First-principles data

With HSE06 hybrid DFT, we obtain for Ca2In2S5 in P-3m1 a calculated min. direct gap of 1.67 eV.
With r2SCAN+rVV10, we obtain for Sr5Nb4O15 in P-3c1 a net magnetic moment μ of 0.00 μB/atom.
With r2SCAN+rVV10, we obtain for Y2Te5 in Cmcm a calculated density of 6.52 g/cc, an E_compound − E_competing phases of 16 meV atom⁻¹, an energy of cohesion of 4.22 eV atom⁻¹ and an electronic DOS g(EF) of 0.16 per eV per atom.
Calculations on Fe7Co24Ge in Pm-3m with r2SCAN meta-GGA yield a bulk modulus B0 of 203 GPa.
With r2SCAN, from the Fermi surface, we obtain for CsCl-type NiSi an average plasma frequency of 5.91 eV. When NiSi (Pnma) is measured, the plasma energy is 3.8 eV (Drude fit to optical constants).
With an optimally tuned hybrid, we obtain for BeP2 in C2/c a calculated band gap of 1.67 eV.
With r2SCAN meta-GGA, we obtain for the (110) surface of BaGa2B2O7 in Cmcm an ionization potential of 6.58 eV.
Calculations on CaPdF4 in I4/mcm with r2SCAN meta-GGA yield a modulus of rigidity of 35 GPa and a Young's modulus of 92 GPa.
Calculations on a CeCu2Si(131) slab in Cmcm with RPBE yield a DFT (RPBE) adsorption energy for O* of -1.95 eV, a ΔE_CO* (RPBE) of -1.08 eV and a ΔE_O* − ΔE_CO* from RPBE of -0.87 eV.
With r2SCAN meta-GGA, we obtain for a Pd4GaGe3(31-2) slab in Cm a specific surface energy of 0.94 J/m2.
Calculations on PtTe in R-3m (scheme: MBD-FI, parts: layers) with HSE06+MBD-FI (on r2SCAN+D4's structures) yield an E_exf (HSE06+MBD-FI) of 47.7 meV Å⁻².
Calculations on clinopyroxene MgFeSi2O6 in C2/c with HSE06 hybrid DFT yield a calculated band gap of 3.48 eV.